Calculated properties

Task: estimate the a learned potential (on structures that it relaxed and DFT didn't) result for TiGeO₄ (Cmmm) (ion: O, by: vacancy, directions: 1).
Answer: migration barrier for O by vacancies along the easiest path, by a learned potential 1.50 eV

Q: What does r2SCAN+rVV10 give for HgZn3Se4 (I-42m)?
A: The volume is 23.9 Å³/atom.

Q: What does r2SCAN+rVV10 give for a neutral In vacancy in AuInSe2 (I-42m)?
A: The change of the net moment by a vacancy is 1 μB.

Q: What does HSE06 hybrid DFT give for Ti4As2O11 (C2/c)?
A: The complexity factor of the electrons in HSE06 is 2.7, the electron mass in HSE06, in the lightest direction is 0.59 mₑ, the electron mass in HSE06, in the heaviest direction is 20.03 mₑ, the least vertical distance from the electrons' band to the next, near its edge, in HSE06 is 0.00 eV, the assured complexity factor of the electrons in HSE06 is 2.4 and the assured density-of-states mass of the electrons in HSE06 is 2.42 mₑ.

Q: What does the study of adsorption in HSE06+D4 (starting from r2SCAN+rVV10's structures) give for the (20-1) surface of Sb2AsS2 (C2/m) (slab: large)?
A: The adsorption energy of N2 by HSE06+D4 is -0.15 eV.

Q: What does r2SCAN meta-GGA give for Sm₂CuIn₃ (P3m1) (remark: 4f moments left out)?
A: The net moment is 0.00 μB/atom.

Q: What does r2SCAN+rVV10 give for ZrW₂O₈ (P3̄m1) (remark: relaxed again to a c axis 7% shorter than its try's)?
A: The lowest optical vibration at Γ is 35 cm⁻¹.

Q: What does r2SCAN meta-GGA give for the (404̄1) facet of BaIr₂O₆ (R3)?
A: The surface energy is 0.97 J/m2.

Task: estimate the a Pourbaix diagram (r2SCAN, with tabulated energies of ions and oxides) result for Sm₃Co₂Ge₃ (Cmcm) (pH: 7).
Answer: driving force to decompose in water at pH 7 and 1.23 V 5.70 eV per atom, share of its atoms other than O and H that dissolve or leave as gas at pH 7 and 1.23 V 75 % and volume of the solids with oxygen that it turns into at pH 7 and 1.23 V, over its own 0.4

Task: estimate the HSE06 hybrid DFT result for MgVO3 (Cmcm).
Answer: energy of formation -2.78 eV/atom

Q: What does r2SCAN meta-GGA give for SrAg₉Ga₂ (I4₁/amd)?
A: The bulk modulus is 80 GPa.

Task: estimate the r2SCAN meta-GGA result for Bi₇O₅F₁₁ (C2).
Answer: theoretical band gap 4.53 eV
Measurements on it find a band gap of 4.05 eV (UV-vis diffuse reflectance).

Task: estimate the r2SCAN meta-GGA result for the (312̄) facet of Sc₄Se₂S₃ (C2/m).
Answer: surface energy 0.52 J/m2

Q: What does r2SCAN+rVV10 give for CaInBr₃ (Cmcm)?
A: The density is 4.13 g/cm³, the energy above competing phases is -3 meV/atom and the cohesive energy is 3.53 eV/atom.

Task: estimate the r2SCAN meta-GGA result for a neutral Ca vacancy defect in Ca₂Pt₄GaGe₃ (P4̄m2) (at the Ca-rich extreme).
Answer: defect formation energy 3.54 eV

Q: What does r2SCAN+rVV10 give for Ti₄SnO₁₀ (P1̄)?
A: The volume is 10.7 Å³/atom.

Q: What does r2SCAN meta-GGA give for BaAg₃Cd₂ (Cmmm)?
A: The bulk modulus is 55 GPa.

Q: What does r2SCAN+rVV10 give for CaYO2(O2) (Cm)?
A: The energy of formation is -2.65 eV/atom.

Task: estimate the r2SCAN meta-GGA result for La4PtCu3 (Pmm2) (remark: the magnetic order is undecided).
Answer: net moment 0.03 μB/atom

Q: What does r2SCAN+rVV10 give for FeCo₇ (Im3̄m)?
A: The volume is 10.9 Å³/atom.

Q: What does r2SCAN meta-GGA give for WCoB (Pnma)?
A: The net moment is 0.00 μB/atom.

Task: estimate the r2SCAN meta-GGA result for Tm₃Pd₄Ge₄ (Immm).
Answer: energy of formation -0.95 eV/atom

Task: estimate the r2SCAN+rVV10 result for a neutral Se vacancy defect in CdZn₂Se₃ (Cc) (at the Se-rich extreme).
Answer: defect formation energy 3.04 eV

Q: What does r2SCAN meta-GGA give for AgSi26C27 (F-43m)?
A: The bulk modulus is 222 GPa.

Q: What does r2SCAN, with faces that a learned potential relaxed and DFT didn't give for CaSc2O4 (Pnma)?
A: The formation energy of a 5 nm particle, from slabs that a learned potential relaxed and DFT didn't is -3.543 eV per atom.

Task: estimate the r2SCAN meta-GGA result for AgAl₂ (I4/mcm).
Answer: bulk modulus 92 GPa

Q: What does G0W0 from r2SCAN give for moissanite-6H (SiC) (start: r²SCAN)?
A: The least direct gap by G0W0 from r2SCAN is 4.46 eV.
Measurements on SiC (cubic, F-43m) find a smallest direct gap of 6.0 eV (300 K).

Q: What does RPBE give for the (210) facet of BaGe₂ (Pnma) (remark: on (210), C next to Ge, O to Ba and Ge)?
A: The energy of CO2's fragments side by side in RPBE is 0.57 eV.

Q: What does r2SCAN+rVV10 give for the (02-21) surface of Rb4MgCl6 (R-3c)?
A: The surface energy is 0.31 J/m2.

Q: What does r2SCAN meta-GGA give for GdNi₂Ge₂ (I4/mmm)?
A: The bulk modulus is 126 GPa.

Q: What does r2SCAN meta-GGA give for Ta3NbRu2 (Cmmm) (remark: 64% if the elements aren't told apart)?
A: The share of the equilibrium shape on its main form of face is 39 %.

Task: estimate the r2SCAN+U+rVV10 result for Cr₂Ta₂O₁₁ (R3̄m).
Answer: theoretical band gap 2.21 eV